At the r2SCAN+rVV10 level, SbTe (P-3m1) shows a crystallographic density D<sub>x</sub> of 6.39 g/cm³, an E<sub>compound</sub> − E<sub>competing</sub> phases of 5 meV per atom, a cohesive energy E<sub>c</sub> of 2.76 eV per atom and a DOS at the Fermi level of 0.02 per eV per atom.
According to r²SCAN, ZrPt<sub>2</sub>Cu (Pmmn) has a magnetic moment of 0.00 Bohr magnetons per atom.
At the r²SCAN level, Ag2ZnSiS4 (I-4) shows an elastic shear modulus of 19 GPa and a modulus of elasticity in tension of 52 GPa.
At the r2SCAN+rVV10 level, K3Au3Sb2 (R-3m) shows an atomic volume of 29.5 A^3/atom. In experiments on it, the volume is 29.83 Å³/atom (diffraction).
At the r²SCAN level, the (101) surface of LiSrAgSiS4 (I-4) shows a γ<sub>surf</sub> of 0.56 J/m².
According to r²SCAN, the (1 0 0) face of rocksalt YP (Fm-3m) has a γ<sub>surf</sub> of 0.81 J/m².
According to r2SCAN+U, Gd2TiO5 (Pnma) (remark: the magnetic order is undecided) has a magnetic moment of 0.00 Bohr magnetons per atom.
At the r²SCAN level, Heusler Ru<sub>2</sub>MnGe shows an atomic volume of 13.3 A^3/atom.
According to PBEsol, HgZnTe2 (P-4m2) has an average surface energy γ<sub>avg</sub> of the Wulff particle of 0.243 J/m², a percentage of total facet area from the dominant form in the equilibrium morphology of 55 %, a Wulff shape flatness of 1.13, an elongation of the crystal's equilibrium form of 1, a sphericity of the equilibrium crystal shape of 0.93 and a formation energy of a 5 nm nanoparticle of -0.201 eV per atom.
According to HSE06, Bi<sub>24</sub>TaAs<sub>7</sub>S<sub>48</sub> (P1) has a theoretical E<sub>gap</sub> of 1.46 eV.
According to r2SCAN+U, MnFeNb<sub>4</sub>O<sub>12</sub> (P2<sub>1</sub>2<sub>1</sub>2) has a magnetic moment of 0.00 Bohr magnetons per atom.
At the r²SCAN level, the (221) surface of TaZn3 (Pm-3m) shows a γ<sub>surf</sub> of 2.29 J/m².
According to r2SCAN+U, Ni2GaO2(BO3) (Pbam) has a bulk modulus of 198 GPa.
At the r²SCAN level, Ti<sub>3</sub>ReRh<sub>2</sub> (P-3m1) shows a crystallographic density D<sub>x</sub> of 10.05 g/cm³, an E<sub>compound</sub> − E<sub>competing</sub> phases of 29 meV per atom, a cohesive energy E<sub>c</sub> of 6.16 eV per atom and a DOS at the Fermi level of 0.86 per eV per atom.
At the DD-r2SCANH level, Ca2MgO3 (P-3m1) shows a bandgap difference (lowest direct − fundamental, DD-r2SCANH) of 0.35 eV.
At the a search for hops corrected in HSE06 (with a learned potential, which alone relaxed some or all structures) level, orthorhombic LaScO<sub>3</sub> shows an activation energy for oxygen migration by the vacancy mechanism along the most favourable path, calculated with HSE06 of 0.52 eV.
At the band alignment (HSE06, as a correction to r2SCAN) level, the (1 1 1) face of Cd<sub>2</sub>SiO<sub>4</sub> (Fddd) shows a conduction-band discontinuity ΔE<sub>C</sub> with respect to InP (HSE06 hybrid functional) of 1.16 eV, a hole barrier height Φ<sub>h</sub> from InP (HSE06) of 0.70 eV and a limiting energy barrier from InP at the lowest-energy facet with the HSE06 hybrid functional of 0.70 eV.
According to r²SCAN, HfNi6Ge4 (P-6m2) has an atomic volume of 13.0 A^3/atom.
At the HSEsol level, Rb<sub>8</sub>Na<sub>15</sub>AgSb<sub>8</sub>Se<sub>32</sub> (I-4) shows a theoretical E<sub>gap</sub> of 2.20 eV.
At the r²SCAN level, hexagonal Pr<sub>2</sub>O<sub>3</sub> shows a crystallographic density D<sub>x</sub> of 6.85 g/cm³ and an E<sub>compound</sub> − E<sub>competing</sub> phases of -439 meV per atom. Experiment gives Pr2O3 (P-3m1) a density of 6.9 g/cm³ (hexagonal, 298 K).
At the an optimally tuned hybrid with spin-orbit coupling level, zinc-blende GaAs (F-43m) shows a theoretical E<sub>gap</sub> of 1.35 eV. Experiment gives it a band gap of 1.42 eV (298 K, direct).
According to r²SCAN, Ti<sub>4</sub>MoC<sub>5</sub> (R-3m) has an elastic shear modulus of 207 GPa and a modulus of elasticity in tension of 499 GPa.
According to the study of adsorption in HSE06 (starting from r2SCAN's structures), the (1 1 0) face of Ti<sub>5</sub>ZnSb<sub>2</sub> (I4/mcm) has an adsorption energy E<sub>ads</sub> of CO calculated with the HSE06 hybrid functional of -3.686 eV.
At the r²SCAN level, Ba<sub>12</sub>V<sub>4</sub>O<sub>19</sub> (P4/m) shows a crystallographic density D<sub>x</sub> of 5.70 g/cm³, an E<sub>compound</sub> − E<sub>competing</sub> phases of 16 meV per atom, a cohesive energy E<sub>c</sub> of 5.65 eV per atom and a DOS at the Fermi level of 0.28 per eV per atom.
At the r2SCAN+rVV10 level, Bi<sub>3</sub>InSe<sub>6</sub> (R3m) shows an enthalpy of formation of -0.49 eV per atom.
According to RPA, on RPBE's structures, a NdCu2Sn2(100) slab (C2/m) (sites: 1) has a S adsorption energy (RPA) of -1.29 eV.
According to r²SCAN, HfZr<sub>2</sub>Ir<sub>3</sub> (Immm) has an enthalpy of formation of -1.03 eV per atom.
At the r²SCAN level, GdRhIn<sub>2</sub> (Cmcm) shows a bulk modulus of 94 GPa.
At the PBEsol level, Zr<sub>2</sub>Ir (I4/mcm) shows a bulk modulus of 143 GPa.
According to r2SCANh, ordered Ga<sub>0.0625</sub>Al<sub>1.9375</sub>CSe<sub>0.5</sub>S<sub>0.5</sub> (P1) has an atomic volume of 15.8 A^3/atom.
At the r²SCAN level, BaCu<sub>2</sub>Ge (Pmmn) shows an atomic volume of 21.8 A^3/atom.
At the r2SCAN+rVV10 level, LiSbS<sub>2</sub> (R-3) shows a crystallographic density D<sub>x</sub> of 3.72 g/cm³, an E<sub>compound</sub> − E<sub>competing</sub> phases of 13 meV per atom and a cohesive energy E<sub>c</sub> of 3.41 eV per atom.